Crystal & Symmetry & lab value & Theory & B$_0$ [GPa] \\
\hline
manganese silicide & Pm$\bar{3}$m, cubic & MnSi (P213): bulk modulus = 167 GPa (X-ray diffraction in a diamond anvil cell) & r2SCAN & 257 \\
RuTa$_3$ & P4/mmm, tetragonal & - & PBEsol & 245 \\
BiRh$_4$Nb$_4$Sb$_3$ & P$\bar{4}$3m, cubic & - & PET-OMat-S (machine-learned potential) & 134 \\
cadmium(II) telluride & - & bulk modulus = 43.7 GPa & LDA & 46 \\
ordered Cs$_2$Se$_{0.5}$S$_{2.5}$ & Cm, monoclinic & - & PBEsol & 13 \\
ScAuPtZn & F-43m & - & PET-OMat-S (machine-learned potential) & 126 \\
ZnRbP & P6$_3$/mmc, hexagonal & - & PBEsol & 40 \\
InBaSr$_2$ & P4mm, tetragonal & - & HSE06 & 15 \\
RhTlF$_6$ & R$\bar{3}$, rhombohedral & - & HSE06 & 30 \\
scandium orthotantalate & I$\bar{4}$m2, tetragonal & - & PBEsol & 177 \\
HfTiNi2W2 & Imm2 & - & HSE12s & 203 \\
AuCo$_4$Sc & F$\bar{4}$3m, cubic & - & SevenNet-0 (machine-learned potential) & 170 \\